Computed values

1. AlInO3 [R3c], +1% biaxial strain in the (10-10) plane: DFT-PBE energy relative to the unstrained cell 1.739 meV/atom, mean in-plane stress, positive in tension 2.925 GPa
2. InS [C2/m], +1% biaxial strain in the (001) plane, other dimensions held: r2SCAN+rVV10 hole mass (harmonic mean over directions) 0.386 m_e, energy relative to the unstrained cell 2.231 meV/atom, mean in-plane stress, positive in tension 1.491 GPa
3. PbAl2HfO6 [P4/mmm]: DFT (LDA) calculated band gap 2.1 eV
4. O8Ti3Zr [C222], -1% uniaxial strain along [001]: DFT-PBE volume 12 Å³ per atom
5. MgCdSn2O6 [R3]: DFT (r2SCAN) calculated band gap 2.4 eV
6. AlGaNi6 [P4/mmm], at 1.5 GPa: WC net magnetic moment 0.2 μB per atom
7. Li2O6SbTa [R3], +3% shear strain between [0001] and [11-20]: DFT-PBEsol (remark: without LO-TO splitting) highest zone-center phonon frequency 848 cm⁻¹
8. Be2Cd3S4Te [I-4m2]: DFT-PBEsol elastic constant C13 56.53 GPa, elastic constant C33 96.24 GPa, elastic constant C44 13.39 GPa, Poisson's ratio (Hill average) 0.374, longitudinal speed of sound in a polycrystal 4.412 km/s, transverse speed of sound in a polycrystal 1.982 km/s
9. gamma-HZr, at 3 GPa: DFT (LDA) density of states within about 0.2 eV of the Fermi level 0.513 states/eV per atom, mean Fermi velocity 3.848 10⁵ m/s
10. SnSi3 [P-3m1], -1.5% biaxial strain in the (10-10) plane: DFT-PBEsol calculated band gap 0.0 eV
11. Ga4P3As [I-42m]: DFT (LDA) elastic constant C13 60.47 GPa, elastic constant C33 135.9 GPa, elastic constant C44 67.97 GPa, Poisson's ratio (Hill average) 0.241, Vickers hardness (empirical estimate) 8.113 GPa, longitudinal speed of sound in a polycrystal 5.868 km/s
12. phenacite-type Ge3N4: DFT-PBE volume 13 Å³ per atom
13. AsNbO6Pb2 [Pmm2]: mBJ mean electron effective mass 1.66 electron masses
14. M-type LuO4Ta, -1.5% biaxial strain in the (010) plane, other dimensions held: CHGNet 0.3.0 (machine-learned potential) energy relative to the unstrained cell 7.423 meV/atom, mean in-plane stress, positive in tension -6.926 GPa
15. Ga2STe [Fmmm], at 1.5 GPa: DFT-PBEsol volume 23 Å³ per atom
16. ReSTe [F-43m]: PET-MAD-S 1.6 (machine-learned potential) volume 21 Å³ per atom [expt.: volume 21.19 Å³/atom (diffraction)]